Simulation summary

When IrBi3 (Im-3) is calculated with WC, the computed band gap is 0.00 eV. We ran GGA-PBEsol on wurtzite InP (P6$_3$mc) (+1.5% strain applied along the [0001] axis) and found that its volume is 25.5 Å³/atom. Experiment gives unstrained InP (F-43m) a volume of 25.27 Å³/atom (diffraction). We ran GGA-PBE on K$_2$IrMoO$_6$ (P4/mmm) and found that its elastic constant C13 is 71.50 GPa, its elastic constant C33 is 381.3 GPa, its elastic constant C44 is 86.24 GPa, its largest spin moment on one atom is 0.296 μB, its Poisson's ratio (Hill average) is 0.259 and its longitudinal speed of sound in a polycrystal is 6.978 km/s. We ran GGA-PBEsol on MnP-type PtSi (+2% strain applied along the [010] axis) and found that its lattice constant a is 5.551 Å, its lattice constant b is 3.680 Å, its lattice constant c is 5.867 Å, its density is 12.37 g/cm³, its mean distance to the nearest neighbour is 2.418 Å and its shortest distance from Pt to its first shell of neighbours is 2.418 Å. Experimentally, PtSi (Pnma) has a = 5.577 Å (diffraction, on the paper's own axes). Experimentally, unstrained PtSi (MnP type, Pnma) has a density of 12.394 g/cm³ (X-ray density). When Re$_3$S$_4$Cl (P$\bar{1}$) is calculated with PBE+D3(BJ), the lattice constant a is 6.344 Å, the lattice constant b is 6.396 Å, the lattice constant c is 8.602 Å, the density is 7.442 g/cm³, the mean distance to the nearest neighbour is 2.381 Å and the shortest distance from Re to its first shell of neighbours is 2.331 Å. When MgCdCuO3 (P3m1) is calculated with GGA-PBEsol, the density of states within about 0.4 eV of the Fermi level is 0.425 states/eV per atom, the spin polarisation near the Fermi level is -26.00 % and the largest spin moment on one atom is 0.466 μB. We ran PET-OMAD-S (machine-learned potential) on Zn$_2$BiNbN$_4$ (Pm) (remark: without LO-TO splitting) and found that its highest zone-center phonon frequency is 865 cm-1. We ran PET-OMat-S+D3(BJ) (machine-learned potential) on W2S3Te (Imm2) and found that its shear modulus (Hill average) is 35.14 GPa, its Young's modulus (Hill average) is 86.41 GPa and its Poisson's ratio (Hill average) is 0.229. When TiO2-II (Pbcn) is calculated with GGA-PBE (remark: doubtful), the volume is 10.5 Å³/atom. Measurements on TiO2 (P42/mnm) find a volume of 10.41 Å³/atom (diffraction). We ran MACE-MPA-0 (machine-learned potential) on YZr$_2$Ni$_3$Al$_3$ (Imm2) (biaxial ε$_∥$ = +1.2%, (001) plane) and found that its energy relative to the unstrained cell is 2.669 meV/atom and its mean in-plane stress, positive in tension is 2.083 GPa. When Hg$_2$SeTe (R3m) is calculated with PBEsol+D3(BJ), the computed band gap is 0.00 eV. When ferroelectric NaNO$_2$ (-0.8% strain applied along the [001] axis) is calculated with BLYP+D3(BJ), the lowest optical phonon at the zone centre (negative if imaginary) is 155.7 cm⁻¹. When Ti$_2$NiCu (P2$_1$/m) (-0.75% strain applied along the [001] axis) is calculated with LDA, the volume is 13.0 Å³/atom. When ClF$_3$ (Cmc2$_1$) is calculated with PET-OMAD-S+D3(BJ) (machine-learned potential), the volume is 15.5 Å³/atom. Experiment gives ClF3 (P21/c) a volume of 16.09 Å³/atom (diffraction). When Zr2TiPdSi4 (Pm) is calculated with GGA-PBEsol, the density of states within about 0.2 eV of the Fermi level is 0.594 states/eV per atom. When PtPdNi2Ge4 (Pm) (+4.5% shear strain between [100] and [010]) is calculated with LDA, the mean distance to the nearest neighbour is 2.357 Å, the shortest distance from Ge to its first shell of neighbours is 2.303 Å and the longest distance from Ge to its first shell of neighbours is 2.808 Å.